Simulation summary

HSE06 gives AgAl3S5 (P1) a calculated minimum direct band gap of 3.94 eV. HSE06 predicts that LiBiHf2S6 (C2/m) has a calculated minimum direct band gap of 3.12 eV. PBE gives SrLaDyMgS5 (Cmc21) (remark: 4f levels left out) a calculated minimum direct band gap of 1.55 eV. HSE06 predicts that PbCN2 (R3) has a calculated minimum direct band gap of 2.99 eV. HSE06 gives LaSbO3 (P21/c) a calculated minimum direct band gap of 4.22 eV. r2SCAN predicts that GaAl2BC (P63/mmc) has a calculated minimum direct band gap of 1.00 eV. HSE06 gives Cs2NiSb2 (I4/mmm) a calculated minimum direct band gap of 0.51 eV. HSE06 predicts that CoAlO2(OH)2 (Pmn21) has a calculated minimum direct band gap of 3.63 eV. HSE06 gives Cs2Ti2O5 (C2/m) a calculated minimum direct band gap of 5.18 eV. r2SCAN predicts that CsMnFeN2 (Cmme) has a calculated minimum direct band gap of 0.85 eV. HSE06 gives Cs2CdSnTe4 (I-42m) a calculated minimum direct band gap of 2.11 eV. r2SCAN+rVV10 predicts that (H3O)H3PO4(H2PO4) (P1) (no spin) has a calculated minimum direct band gap of 6.60 eV. r2SCAN+U predicts that double perovskite Lu2CoMnO6 has a calculated minimum direct band gap of 2.11 eV. HSE06 predicts that TlAlF4 (P4/mmm) has a calculated minimum direct band gap of 5.51 eV. r2SCAN+U predicts that Ba2Ni3O8 (R-3m) has a calculated minimum direct band gap of 0.87 eV. r2SCAN gives LuScO3 (Pnma) a calculated minimum direct band gap of 5.22 eV. HSE06 gives HgHfF6 (R-3) a calculated minimum direct band gap of 6.49 eV, a crystal density of 5.17 g/cm3 and an energy above the lowest-energy combination of other phases of -22 meV/atom. HSE06 gives MnCN2 (Fdd2) a calculated minimum direct band gap of 4.50 eV. HSE06 gives Mg2SnF6 (C2) a calculated minimum direct band gap of 5.55 eV and a crystal density of 3.58 g/cm3. HSE06 predicts that NaSrSb (F-43m) has a calculated minimum direct band gap of 2.23 eV. r2SCAN+U predicts that Cs3NiO2(O2)2 (P-1) has a calculated minimum direct band gap of 0.52 eV. HSE06 gives ScSeI (Pmmn) a calculated minimum direct band gap of 2.34 eV. r2SCAN+U gives Ac2FeAlO6 (Cmmm) a calculated minimum direct band gap of 2.82 eV. As measured, SrHfO3 (Pnma) has a density of 7.6 g/cm³ (orthorhombic perovskite). As measured, SrHfO3 (Pnma) has a band gap of 6.1 eV (film, spectroscopic ellipsometry). r2SCANh predicts that orthorhombic perovskite SrHfO3 (Pnma) has a calculated minimum direct band gap of 5.67 eV, a calculated E_gap with SO coupling of 5.55 eV, a crystal density of 7.68 g/cm3 and an energy above the lowest-energy combination of other phases of -50 meV/atom.